DFT results

Formula & Space group & Case & Functional & Result & expt. \\
\hline
skutterudite Ru4EuP12 & - & neutral Eu self-interstitial, supercell of 34 atoms & DFT (LDA) & largest displacement of a host atom 0.992 Å & - \\
Si2CGe & Cm & N substituting for C (site 1 of 2), 12.5% N & PBE+D3(BJ) & D(E) averaged from about 0.4 eV below to about 0.4 eV above E$_F$ 0.120 states/eV per atom & - \\
ordered Sr$_{0.5}$Ca$_{0.5}$H$_2$ & - & slab model of the (010) surface, thickness ≈ 14 Å, indices referred to the ordered cell & DFT-PBEsol & ionization energy 3.87 eV & - \\
C$_2$CaO$_6$Sr & R$\bar{3}$ & - & DFT (LDA) & enthalpy of formation -2.58 eV per atom & - \\
magnesium indium gallium oxide Mg$_2$InGa$_3$O$_8$ & R$\bar{3}$m & - & HSE06@PBE & calculated band gap 4.29 eV & - \\
SnGe3 & R3m & neutral Ge interstitial, 28-atom cell, Ge-rich & PET-OMat-S (machine-learned potential) & defect formation energy 2.21 eV & - \\
orthorhombic SeSn & Pnma & two-dimensional (2D) nanosheet, 4 layers thick & HSE06@PBE & calculated band gap 1.12 eV & SeSn (alpha phase monolayer, staggered black-phosphorus type, Pnma): band gap 2.12 eV (monolayer, film, 4.2 K, scanning tunneling spectroscopy) \\
Sr2HfZrO6 & P21/c & (001) surface, 8.8 Å film & DFT-PBEsol & CBM depth below vacuum 2.26 eV & - \\